Relaxed structures from a DFT study of Ag on Ba's site in BaTiO3 (R3m)

They can include metastable forms and reference structures, such as a clean host or a free molecule. Learned potentials proposed many of the starting structures, and made any amorphous part.

A periodic cell (AgBa11O36Ti12, charge -1), relaxed in r2SCAN with forces of up to 0.11 eV/Å left:
60
Lattice="-5.6797 6.5584 -4.6628 2.8399 8.198 4.6628 5.6797 6.5584 -4.6628" pbc="T T T"
Ba 0.001 9.838 -6.995
O -2.834 9.802 -6.892
O 2.837 9.804 -6.891
O -1.412 12.299 -6.887
O 1.418 12.3 -6.889
O 0.005 14.755 -6.893
O 1.457 17.232 -6.892
Ti 0.006 13.11 -5.969
Ba -2.841 11.468 -4.658
Ba 2.848 11.471 -4.653
Ba 0 16.396 -4.654
O -2.823 6.543 -4.575
O 2.828 6.54 -4.572
O -4.266 9.046 -4.583
O -1.391 9.031 -4.556
O 1.397 9.035 -4.557
O 4.276 9.041 -4.579
O 0.002 11.455 -4.576
O 1.45 13.953 -4.575
O 4.237 13.952 -4.562
O 2.844 16.371 -4.555
O 1.399 18.853 -4.586
Ti 0.002 9.837 -3.574
Ti 5.684 9.773 -3.595
Ti 2.834 14.751 -3.569
Ba -0.003 3.276 -2.329
Ba -2.849 8.199 -2.336
Ba 2.852 8.189 -2.335
O -2.837 13.103 -2.251
Ba -0.01 13.119 -2.334
Ba 5.687 13.108 -2.328
O -1.398 15.586 -2.252
O -1.394 5.763 -2.229
O 1.399 5.763 -2.234
O 0.002 8.179 -2.229
O -1.443 10.683 -2.234
O 1.443 10.676 -2.231
O 4.228 10.67 -2.232
O 2.839 13.092 -2.232
O 1.39 15.583 -2.234
O 4.289 15.585 -2.226
Ti 0 6.546 -1.238
Ti -2.844 11.507 -1.236
Ti 2.84 11.468 -1.231
Ti -0.035 16.374 -1.237
Ti 5.712 16.375 -1.24
Ba 0 9.836 0.008
Ba 2.841 14.748 0.003
O 0.004 4.888 0.097
O 1.448 7.395 0.1
O 4.232 7.401 0.086
O 2.839 9.822 0.096
O -1.394 12.296 0.083
O 1.386 12.321 0.097
O 4.297 12.317 0.099
Ti 2.842 8.187 1.1
Ti -0.05 13.142 1.065
Ti 5.731 13.141 1.068
O 1.4 9.028 2.412
Ag 2.833 8.183 4.435

A periodic cell (AgBa11O36Ti12, charge +1), relaxed in r2SCAN with forces of up to 0.23 eV/Å left:
60
Lattice="-5.6797 6.5584 -4.6628 2.8399 8.198 4.6628 5.6797 6.5584 -4.6628" pbc="T T T"
O -2.799 9.879 -6.953
Ba -0.027 9.877 -6.966
O 2.867 9.817 -6.921
O -1.387 12.318 -6.85
O 1.449 12.301 -6.909
O 0.03 14.786 -6.9
O 1.493 17.273 -6.883
Ti 0.011 13.118 -6.007
Ti 2.747 8.278 -5.838
O -2.785 6.573 -4.629
Ba 0 6.555 -4.626
O 3.012 6.607 -4.555
O -4.219 9.046 -4.612
O -1.364 9.04 -4.558
O 1.454 9 -4.599
O 4.283 9.097 -4.573
O 0.039 11.436 -4.556
Ba -2.84 11.49 -4.628
Ba 2.824 11.497 -4.645
O 4.291 13.935 -4.625
O -1.416 13.975 -4.569
O 1.468 13.982 -4.58
O 2.861 16.433 -4.595
O 1.55 18.967 -4.561
Ti 5.66 9.742 -3.598
Ti -0.038 9.856 -3.554
Ti 2.721 14.74 -3.463
Ti 2.734 4.859 -3.362
Ba 5.542 13.021 -2.427
Ba -0.014 3.279 -2.288
O 1.473 5.75 -2.294
Ba -2.855 8.168 -2.323
Ba 2.868 8.194 -2.322
O -1.41 10.676 -2.258
Ba -0.015 13.118 -2.312
O 2.84 13.132 -2.272
O -1.323 15.637 -2.292
O 1.475 15.588 -2.286
O -1.363 5.763 -2.247
O 0.04 8.171 -2.237
O 1.454 10.674 -2.227
O 4.227 10.683 -2.226
O -2.749 13.208 -2.151
O 4.344 15.587 -2.237
Ti -0.096 6.598 -1.181
Ti -2.81 11.348 -1.156
Ti 2.801 11.444 -1.207
Ti -0.124 16.294 -1.114
Ag 7.615 14.232 -0.708
Ba 0.013 9.81 0.029
Ba 5.676 9.855 0.021
O 0.037 4.886 0.08
O 1.487 7.403 0.132
O 2.843 9.857 0.101
O -1.326 12.266 0.089
O 1.425 12.333 0.084
O 4.34 12.353 0.077
Ti 2.89 8.206 1.056
Ti -0.065 13.108 1.077
O 1.534 9.052 2.52

A periodic cell (AgBa11O36Ti12, atomic moments summing to 0.9 μB), relaxed in r2SCAN with forces of up to 0.20 eV/Å left:
60
Lattice="-5.6797 6.5584 -4.6628 2.8399 8.198 4.6628 5.6797 6.5584 -4.6628" pbc="T T T"
O -2.81 9.866 -6.952
Ba -0.018 9.863 -6.976
O 2.856 9.835 -6.921
O -1.38 12.314 -6.88
O 1.446 12.314 -6.91
O 0.03 14.774 -6.902
O 1.487 17.243 -6.896
Ti 0.007 13.122 -5.994
Ti 2.772 8.227 -5.849
O -2.788 6.583 -4.615
Ba 0.001 6.557 -4.626
O 2.923 6.591 -4.582
O -4.223 9.041 -4.609
O -1.37 9.037 -4.568
O 1.448 9.016 -4.599
O 4.295 9.077 -4.576
O 0.027 11.446 -4.565
Ba -2.844 11.484 -4.635
Ba 2.826 11.495 -4.643
O -1.426 13.974 -4.578
O 1.475 13.971 -4.581
O 2.872 16.419 -4.601
O 1.491 18.895 -4.59
Ti 5.656 9.775 -3.58
Ti -0.041 9.86 -3.556
Ti 2.738 14.746 -3.464
Ti 2.749 4.866 -3.416
Ba -0.024 3.271 -2.303
O 1.47 5.732 -2.29
Ba -2.848 8.19 -2.309
Ba 2.86 8.179 -2.329
O -1.402 10.668 -2.261
Ba -0.025 13.118 -2.311
O 2.861 13.13 -2.269
Ba 5.648 13.08 -2.328
O -1.35 15.621 -2.27
O 1.465 15.579 -2.294
O -1.366 5.762 -2.241
O 0.04 8.169 -2.239
O 1.464 10.675 -2.238
O 4.245 10.679 -2.244
O -2.783 13.156 -2.226
O 4.321 15.595 -2.249
Ti -0.085 6.597 -1.174
Ti -2.856 11.403 -1.166
Ti 2.822 11.439 -1.209
Ti -0.131 16.313 -1.111
Ag 7.896 14.4 -0.467
O -1.37 7.368 0.048
Ba 0.004 9.831 0.025
Ba 5.671 9.84 0.022
O 0.033 4.882 0.095
O 1.477 7.398 0.101
O 2.848 9.852 0.082
O -1.352 12.298 0.082
O 1.412 12.335 0.078
O 4.314 12.33 0.078
Ti 2.853 8.178 1.093
Ti -0.062 13.103 1.089
O 1.467 9.051 2.445

A periodic cell (AgBa11O36Ti12, atomic moments summing to 0.9 μB), relaxed in r2SCAN with forces of up to 0.20 eV/Å left:
60
Lattice="-5.6797 6.5584 -4.6628 2.8399 8.198 4.6628 5.6797 6.5584 -4.6628" pbc="T T T"
O -2.821 9.833 -6.973
O 2.85 9.8 -6.954
Ba -0.051 9.851 -6.986
O 1.446 12.275 -6.957
O -1.394 12.295 -6.907
O 0.015 14.737 -6.926
Ti -0.078 13.15 -5.959
Ti 2.734 8.255 -5.859
Ti -3.026 8.155 -5.782
Ba -0.034 6.561 -4.657
O -4.215 9.013 -4.652
O 1.456 8.977 -4.658
Ba 2.795 11.495 -4.656
O -2.799 6.541 -4.633
O 2.935 6.542 -4.61
O -1.382 9.017 -4.601
O 4.276 9.047 -4.622
O 0.023 11.42 -4.595
O -1.404 13.93 -4.63
O 1.468 13.949 -4.614
O 2.871 16.383 -4.619
O 1.502 18.864 -4.631
Ti 5.551 9.823 -3.553
Ti -3.011 4.982 -3.541
Ti -0.105 9.87 -3.531
Ti 2.722 14.793 -3.502
Ti 2.724 4.865 -3.442
Ba 2.817 8.181 -2.357
Ba 5.612 13.085 -2.363
O -1.387 5.735 -2.292
O 1.465 5.708 -2.345
O 0.028 8.146 -2.28
Ba -2.89 8.197 -2.335
O -1.384 10.637 -2.303
O 1.468 10.648 -2.279
O 4.31 10.616 -2.329
O -4.19 10.676 -2.255
O -2.789 13.105 -2.254
Ba -0.043 13.131 -2.326
O 2.865 13.077 -2.295
O 1.477 15.545 -2.333
O -1.362 15.59 -2.303
O 4.315 15.564 -2.282
Ti -0.125 6.586 -1.198
Ti -2.901 11.457 -1.179
Ti 2.725 11.517 -1.184
Ag 7.898 14.432 -0.477
O 0.03 4.866 0.043
Ba 2.805 4.913 0.004
O -1.37 7.342 -0.003
Ba -0.024 9.835 0.008
Ba 5.646 9.844 0.008
O 1.464 12.272 -0.004
O 4.316 12.306 0.039
O 1.469 7.376 0.063
O 2.857 9.798 0.051
O -1.359 12.284 0.053
Ti 2.811 8.199 1.07
Ba 2.788 11.454 2.346
O 1.492 8.996 2.394

A periodic cell (AgBa11O36Ti12, atomic moments summing to 0.9 μB), relaxed in r2SCAN with forces of up to 0.21 eV/Å left:
60
Lattice="-5.6797 6.5584 -4.6628 2.8399 8.198 4.6628 5.6797 6.5584 -4.6628" pbc="T T T"
Ba -0.012 9.848 -6.959
O -2.794 9.897 -6.983
O -1.371 12.349 -6.916
O 1.452 12.318 -6.928
O 0.036 14.769 -6.883
O 1.489 17.26 -6.895
Ti -0.015 13.15 -5.966
Ti -3 8.118 -5.701
O -2.783 6.599 -4.624
Ba -0.011 6.577 -4.619
O 2.884 6.626 -4.632
O -4.2 9.043 -4.614
O -1.374 9.052 -4.574
O 1.428 9.059 -4.588
O 4.292 9.071 -4.595
Ba -2.838 11.486 -4.642
O 0.024 11.462 -4.569
Ba 2.832 11.512 -4.637
O -1.418 13.969 -4.571
O 1.488 13.974 -4.583
O 2.865 16.44 -4.603
O 1.51 18.969 -4.602
Ti 0.001 9.854 -3.584
Ti -2.94 4.881 -3.461
Ti 5.584 9.856 -3.523
Ti 2.746 4.877 -3.409
Ti 2.744 14.762 -3.445
Ba -0.019 3.284 -2.281
O -2.809 3.359 -2.309
O -1.353 5.779 -2.256
O 1.481 5.751 -2.3
Ba -2.85 8.193 -2.3
Ba 2.848 8.21 -2.322
O 4.314 10.648 -2.295
O -1.416 10.703 -2.252
Ba -0.023 13.138 -2.294
O 2.886 13.129 -2.275
Ba 5.67 13.105 -2.313
O -1.377 15.62 -2.258
O 1.488 15.568 -2.316
O 4.324 15.622 -2.255
O 0.045 8.194 -2.238
O 1.481 10.694 -2.244
O -2.811 13.193 -2.192
Ti -0.088 6.627 -1.165
Ti -2.82 11.382 -1.172
Ti 2.757 11.517 -1.158
Ti 5.706 16.307 -1.15
Ag 8.16 14.36 -0.33
O -1.347 7.379 0.04
Ba 0.001 9.841 0.039
Ba 5.665 9.853 0.044
O 1.48 12.315 0.026
O 0.049 4.887 0.082
O 1.49 7.403 0.101
O 2.87 9.854 0.072
O -1.344 12.322 0.077
O 4.333 12.338 0.059
Ti 2.853 8.228 1.098
O 1.433 9.069 2.399

A periodic cell (AgBa11O36Ti12, charge -1), relaxed in r2SCAN with forces of up to 0.18 eV/Å left:
60
Lattice="-5.6797 6.5584 -4.6628 2.8399 8.198 4.6628 5.6797 6.5584 -4.6628" pbc="T T T"
Ba -0.015 9.839 -6.975
O -2.813 9.846 -6.947
O 2.852 9.859 -6.941
O -1.38 12.314 -6.911
O 1.434 12.315 -6.914
O 0.019 14.764 -6.898
O 1.471 17.231 -6.909
Ti 0.001 13.119 -5.974
Ti -2.964 8.133 -5.783
Ba -2.839 11.475 -4.652
O -2.803 6.584 -4.614
Ba -0.008 6.558 -4.641
O 2.861 6.565 -4.608
O -4.233 9.034 -4.609
O -1.38 9.031 -4.58
O 1.429 9.03 -4.585
O 4.298 9.046 -4.583
O 0.02 11.459 -4.586
Ba 2.831 11.478 -4.65
O 1.469 13.956 -4.586
O 2.868 16.392 -4.589
O 1.448 18.845 -4.627
Ti 5.645 9.799 -3.563
Ti -0.046 9.863 -3.556
Ti 2.782 4.897 -3.478
Ti 2.748 14.763 -3.484
Ba -0.016 3.266 -2.316
O 1.463 5.728 -2.292
Ba -2.852 8.208 -2.308
Ba 2.843 8.18 -2.325
O -1.395 10.666 -2.278
O 4.259 10.664 -2.26
O -2.827 13.125 -2.278
Ba -0.022 13.113 -2.309
O 2.864 13.117 -2.268
Ba 5.67 13.117 -2.299
O -1.38 15.599 -2.257
O 1.451 15.565 -2.296
O -1.37 5.756 -2.249
O 0.03 8.163 -2.243
O 1.465 10.678 -2.246
O 4.306 15.598 -2.25
Ti -0.082 6.595 -1.183
Ti 2.823 11.435 -1.206
Ti -2.91 11.5 -1.164
Ti 5.676 16.332 -1.182
Ag 8.329 14.649 -0.124
O -1.374 7.358 0.043
Ba -0.016 9.833 0.02
Ba 5.662 9.837 0.038
O 0.034 4.87 0.092
O 1.464 7.393 0.086
O 4.244 7.41 0.083
O 2.847 9.862 0.066
O -1.38 12.317 0.07
O 1.404 12.331 0.068
O 4.306 12.323 0.074
Ti 2.824 8.153 1.138
Ti -0.055 13.076 1.114
O 1.414 9.044 2.394

A periodic cell (AgBa11O36Ti12, charge -1), relaxed in r2SCAN with forces of up to 0.14 eV/Å left:
60
Lattice="-5.6797 6.5584 -4.6628 2.8399 8.198 4.6628 5.6797 6.5584 -4.6628" pbc="T T T"
Ba -0.016 9.839 -6.973
O -2.812 9.879 -6.977
O -1.378 12.32 -6.921
O 1.432 12.326 -6.924
O 0.021 14.766 -6.899
O 1.476 17.225 -6.912
Ti 0.004 13.119 -5.985
Ti -2.986 8.096 -5.731
O -2.801 6.605 -4.627
Ba -0.009 6.559 -4.629
O 2.857 6.59 -4.631
O -4.228 9.034 -4.614
O -1.386 9.035 -4.592
O 1.427 9.039 -4.593
O 4.291 9.057 -4.588
O 0.016 11.46 -4.591
Ba 2.816 11.484 -4.649
O 1.467 13.95 -4.587
O 2.874 16.361 -4.576
O 1.465 18.844 -4.637
Ti -0.053 9.869 -3.558
Ti 5.62 9.824 -3.539
Ti 2.741 14.805 -3.494
Ti 2.766 4.85 -3.43
O -2.832 3.349 -2.317
Ba -0.02 3.252 -2.3
O 1.477 5.721 -2.309
O -1.367 5.757 -2.257
Ba -2.853 8.218 -2.302
Ba 2.837 8.181 -2.326
O -1.382 10.654 -2.284
O 4.271 10.652 -2.269
O -2.826 13.107 -2.27
Ba -0.031 13.119 -2.314
O 2.87 13.084 -2.25
Ba 5.681 13.116 -2.295
O -1.384 15.598 -2.259
O 1.46 15.556 -2.303
O 4.303 15.595 -2.255
O 0.032 8.157 -2.246
O 1.47 10.674 -2.243
Ti -0.088 6.605 -1.17
Ti 2.805 11.486 -1.217
Ti -2.911 11.556 -1.175
Ti 5.686 16.264 -1.131
Ag 8.356 14.637 -0.108
Ba 2.836 4.926 0.021
O -1.364 7.344 0.039
Ba -0.013 9.828 0.016
Ba 5.664 9.847 0.033
O 0.032 4.87 0.088
O 1.46 7.385 0.084
O 4.239 7.411 0.084
O 2.849 9.828 0.086
O -1.375 12.313 0.063
O 1.417 12.323 0.057
O 4.306 12.317 0.066
Ti 2.834 8.19 1.103
Ti -0.051 13.03 1.158
O 1.404 9.05 2.398

A periodic cell (AgBa11O36Ti12, atomic moments summing to 0.9 μB), relaxed in r2SCAN with forces of up to 0.28 eV/Å left:
60
Lattice="-5.6797 6.5584 -4.6628 2.8399 8.198 4.6628 5.6797 6.5584 -4.6628" pbc="T T T"
Ba -0.004 9.852 -6.982
O -2.831 9.807 -6.892
O 2.848 9.78 -6.897
O -1.403 12.309 -6.895
O 1.422 12.308 -6.89
O 0.012 14.765 -6.885
O 1.468 17.252 -6.899
Ti 0.003 13.111 -5.986
Ba -0.002 6.562 -4.652
Ba -2.836 11.46 -4.673
Ba 2.853 11.474 -4.656
O 2.826 6.538 -4.564
O -2.818 6.551 -4.576
O -4.261 9.041 -4.579
O -1.386 9.037 -4.552
O 1.413 9.029 -4.568
O 4.281 9.025 -4.572
O 0.009 11.451 -4.565
O 1.454 13.973 -4.57
O 4.233 13.971 -4.561
O 2.848 16.426 -4.584
Ti 0.006 9.84 -3.575
Ti 5.686 9.753 -3.608
Ti 2.83 14.692 -3.536
Ba -0.001 3.276 -2.326
Ba -2.838 8.178 -2.334
Ba 2.86 8.191 -2.337
Ba 0.004 13.12 -2.327
O 2.838 13.125 -2.255
Ba 5.672 13.092 -2.326
O -1.391 5.759 -2.233
O 1.406 5.76 -2.232
O 0.011 8.182 -2.216
O -1.445 10.709 -2.236
O 1.444 10.682 -2.234
O 4.218 10.684 -2.224
O -2.834 13.175 -2.182
O -1.397 15.585 -2.238
O 1.403 15.6 -2.245
O 4.301 15.589 -2.238
Ti 0.006 6.542 -1.242
Ti -2.846 11.362 -1.155
Ti 2.84 11.465 -1.231
Ti -0.024 16.381 -1.233
Ti 5.672 16.394 -1.211
Ba 0.006 9.842 0.018
Ba 5.671 9.846 0.015
O 0.005 4.885 0.097
O 1.45 7.394 0.122
O 4.227 7.4 0.101
O 2.828 9.841 0.093
O 1.377 12.328 0.089
O 4.289 12.324 0.096
O 7.091 12.339 0.073
O -1.425 12.357 0.08
Ti 2.85 8.219 1.067
Ti 5.707 13.148 1.077
Ti -0.043 13.164 1.063
O 1.443 8.998 2.482
Ag 2.73 7.946 4.197

A periodic cell (AgBa25O78Ti26, atomic moments summing to 0.9 μB), relaxed in r2SCAN:
130
Lattice="-2.8399 11.4772 -4.6628 -8.5196 -1.6396 -9.3255 -5.6797 6.5584 9.3255" pbc="T T T"
O -9.964 4.094 -11.53
O -9.969 9.007 -11.526
Ti -11.393 9.821 -10.625
Ba -8.559 8.179 -9.292
O -8.559 3.207 -9.192
O -9.999 5.728 -9.191
O -11.394 8.148 -9.204
O -12.845 10.662 -9.205
O -9.942 10.661 -9.203
O -7.151 10.654 -9.2
Ti -8.545 1.542 -8.241
Ti -11.394 6.546 -8.213
Ti -8.573 11.459 -8.215
Ba -8.557 4.881 -6.965
Ba -11.393 9.824 -6.973
Ba -5.724 9.823 -6.954
O -8.547 -0.019 -6.857
O -10.013 2.448 -6.855
O -7.097 2.45 -6.862
O -11.4 4.876 -6.856
O -5.711 4.882 -6.856
O -9.95 7.377 -6.866
O -7.159 7.376 -6.862
O -8.554 9.797 -6.866
O -12.796 12.294 -6.866
O -9.996 12.294 -6.86
Ti -11.39 3.252 -5.881
Ti -5.726 3.256 -5.882
Ti -8.557 8.18 -5.877
Ti -11.422 13.107 -5.869
Ba -8.552 1.628 -4.623
Ba -11.39 6.544 -4.629
Ba -5.735 6.54 -4.62
Ba -14.226 11.469 -4.615
Ba -8.571 11.454 -4.624
O -5.709 1.603 -4.526
O -9.959 4.096 -4.53
O -7.166 4.097 -4.528
O -4.266 4.111 -4.516
O -8.559 6.518 -4.533
O -12.8 9.014 -4.532
O -10.002 9.015 -4.535
O -7.104 9.022 -4.525
O -4.322 9.014 -4.539
O -11.401 11.432 -4.529
O -5.733 11.445 -4.544
O -15.655 13.949 -4.536
O -12.849 13.935 -4.539
O -9.943 13.934 -4.525
Ti -5.689 9.845 -3.558
Ti -14.301 14.789 -3.572
Ti -8.573 4.906 -3.542
Ti -2.879 4.882 -3.519
Ti -11.406 9.815 -3.542
Ba -11.41 3.269 -2.282
Ba -5.734 3.263 -2.29
Ba -14.235 8.17 -2.277
Ba -8.561 8.183 -2.295
Ba -2.875 8.2 -2.298
Ba -11.419 13.108 -2.299
Ba -5.701 13.093 -2.301
O -4.239 0.822 -2.201
O -8.559 3.236 -2.196
O -2.855 3.226 -2.21
O -12.779 5.744 -2.239
O -9.997 5.736 -2.202
O -7.108 5.738 -2.197
O -4.311 5.73 -2.196
O -5.705 8.149 -2.199
O -11.395 8.155 -2.2
O -12.84 10.65 -2.202
O -4.285 10.649 -2.204
O -9.952 10.66 -2.2
O -7.158 10.664 -2.197
O -14.249 13.055 -2.193
O -8.551 13.077 -2.199
O -12.785 15.586 -2.2
Ti -11.435 6.524 -1.217
Ti -5.715 6.553 -1.214
Ti -14.246 11.454 -1.212
Ti -8.555 11.46 -1.216
Ti -2.936 1.646 -1.133
Ba -8.567 4.906 0.035
Ba -2.866 4.908 0.05
Ba -11.403 9.819 0.032
Ba -5.712 9.822 0.034
Ba -8.559 14.728 0.038
O -4.287 2.439 0.11
O -1.436 2.43 0.123
O -11.381 4.885 0.112
O -5.71 4.86 0.139
O -12.818 7.372 0.109
O -9.939 7.383 0.143
O -7.149 7.375 0.134
O -4.271 7.371 0.134
O -8.551 9.8 0.132
O -12.794 12.292 0.134
O -10.003 12.299 0.138
O -7.116 12.301 0.138
O -11.397 14.714 0.13
O -5.722 14.719 0.136
Ti -5.748 3.281 1.149
Ti -8.557 8.187 1.114
Ti -11.405 13.098 1.116
Ti -5.703 13.096 1.104
Ba -11.405 6.538 2.347
Ba -5.713 6.546 2.367
Ba -8.561 11.457 2.368
O -7.141 4.089 2.454
O -4.276 4.088 2.459
O -8.543 6.514 2.472
O -9.99 9.018 2.472
O -7.109 9.025 2.469
O -4.322 9.024 2.465
O -5.723 11.45 2.467
O -9.946 13.966 2.466
O -7.183 13.977 2.472
O -8.556 16.439 2.535
Ti -5.714 9.829 3.445
Ti -8.575 4.908 3.454
Ti -8.566 14.678 3.527
Ag -8.773 17.883 4.222
Ba -8.567 8.186 4.699
O -7.113 5.736 4.817
O -4.334 5.726 4.802
O -5.734 8.164 4.798
O -7.168 10.671 4.801
O -8.56 13.113 4.78
Ti -5.707 6.552 5.771
O -7.094 7.347 7.194

A periodic cell (AgBa25O78Ti26, atomic moments summing to 0.9 μB), relaxed in r2SCAN with forces of up to 0.13 eV/Å left:
130
Lattice="-2.8399 11.4772 -4.6628 -8.5196 -1.6396 -9.3255 -5.6797 6.5584 9.3255" pbc="T T T"
O -9.928 4.109 -11.564
O -9.942 9.025 -11.558
Ti -11.36 9.835 -10.659
Ba -8.528 8.194 -9.324
O -8.524 3.231 -9.229
O -9.966 5.742 -9.223
O -11.361 8.164 -9.236
O -12.813 10.675 -9.238
O -9.91 10.678 -9.238
O -7.122 10.671 -9.228
O -14.211 13.094 -9.222
Ti -8.52 1.556 -8.277
Ti -11.359 6.56 -8.249
Ti -8.529 11.47 -8.25
Ba -8.527 4.894 -6.996
Ba -11.354 9.838 -7.009
Ba -5.684 9.832 -6.99
O -8.519 -0.004 -6.899
O -9.978 2.462 -6.888
O -7.066 2.467 -6.894
O -11.369 4.889 -6.886
O -5.678 4.899 -6.892
O -12.806 7.4 -6.896
O -9.916 7.39 -6.896
O -7.125 7.386 -6.895
O -8.52 9.81 -6.899
O -12.76 12.308 -6.898
O -9.965 12.311 -6.894
Ti -11.354 3.262 -5.915
Ti -5.693 3.267 -5.914
Ti -8.517 8.193 -5.908
Ti -11.367 13.115 -5.906
Ba -8.519 1.635 -4.66
Ba -11.349 6.557 -4.663
Ba -8.527 11.471 -4.662
O -5.675 1.619 -4.562
O -9.92 4.107 -4.561
O -7.127 4.108 -4.562
O -4.226 4.123 -4.553
O -8.523 6.529 -4.563
Ba -5.7 6.549 -4.65
O -12.76 9.029 -4.569
O -9.965 9.028 -4.565
O -7.064 9.034 -4.564
O -4.271 9.046 -4.576
O -11.363 11.446 -4.564
Ba -14.183 11.481 -4.648
O -5.7 11.457 -4.576
O -9.918 13.948 -4.562
O -15.627 13.974 -4.573
O -12.826 13.954 -4.564
Ti -8.528 4.913 -3.574
Ti -11.364 9.826 -3.575
Ti -5.652 9.869 -3.592
Ti -14.247 14.799 -3.597
Ti -2.837 4.882 -3.547
Ba -11.366 3.275 -2.317
Ba -5.682 3.272 -2.325
Ba -14.196 8.188 -2.31
Ba -8.519 8.193 -2.328
Ba -2.843 8.217 -2.321
Ba -11.378 13.117 -2.337
Ba -5.671 13.107 -2.339
O -4.214 0.834 -2.232
O -2.824 3.244 -2.24
O -8.523 3.25 -2.232
O -12.768 5.744 -2.236
O -9.971 5.746 -2.234
O -7.074 5.749 -2.232
O -4.276 5.746 -2.231
O -11.367 8.16 -2.238
O -5.669 8.164 -2.236
O -12.807 10.666 -2.236
O -9.919 10.667 -2.235
O -7.124 10.675 -2.235
O -4.255 10.666 -2.235
O -14.217 13.075 -2.23
O -8.526 13.089 -2.23
O -12.762 15.598 -2.234
Ti -2.834 1.621 -1.21
Ti -11.39 6.537 -1.235
Ti -5.676 6.561 -1.248
Ti -14.208 11.465 -1.246
Ti -8.522 11.468 -1.248
Ba -8.522 4.914 -0.001
Ba -2.832 4.917 0.015
Ba -11.368 9.829 -0.002
Ba -5.681 9.833 -0.001
Ba -8.529 14.739 -0.005
O -4.279 2.467 0.095
O -1.415 2.466 0.086
O -11.346 4.902 0.082
O -5.679 4.885 0.1
O -12.788 7.388 0.08
O -9.913 7.391 0.104
O -7.123 7.389 0.1
O -4.239 7.386 0.102
O -8.521 9.811 0.097
O -12.761 12.306 0.099
O -9.971 12.309 0.104
O -7.085 12.312 0.105
O -11.367 14.725 0.098
Ti -5.683 3.278 1.091
Ti -8.525 8.194 1.083
Ti -11.374 13.105 1.082
Ti -5.67 13.108 1.071
Ba -11.371 6.553 2.317
Ba -5.68 6.553 2.33
Ba -8.526 11.461 2.331
O -7.128 4.111 2.432
O -4.247 4.105 2.433
O -8.515 6.532 2.435
O -9.96 9.032 2.434
O -7.075 9.037 2.434
O -5.687 11.465 2.432
O -9.905 13.981 2.437
O -7.148 13.986 2.439
O -8.524 16.446 2.506
Ti -8.534 4.913 3.414
Ti -5.678 9.845 3.409
Ti -8.526 14.662 3.507
Ag -8.594 17.791 4.217
Ba -8.531 8.196 4.663
O -4.298 5.743 4.783
O -7.074 5.75 4.786
O -5.688 8.182 4.76
O -7.129 10.684 4.766
O -8.522 13.121 4.753
Ti -5.677 6.582 5.734
O -7.086 7.371 7.134
